DFT results

Experimentally, MgH2 (Pbcn) has a bulk modulus of 44 GPa (295 K). r2SCAN+rVV10 predicts that γ-magnesium hydride has a bulk elastic modulus of 52 GPa.
r²SCAN gives Ti₂V₂Co (space group I4/mmm) a theoretical bandgap energy of 0.0 eV.
r2SCAN+rVV10 predicts that the (011) Ge₂SiS₆ surface (space group Ibam) has an electron affinity χ from a semilocal functional of 4.49 eV and a semilocal IP of 6.50 eV.
r2SCAN+rVV10 predicts that ThGeS (space group I4/mmm) has a shear modulus of 65 GPa and a Young's modulus of 163 GPa.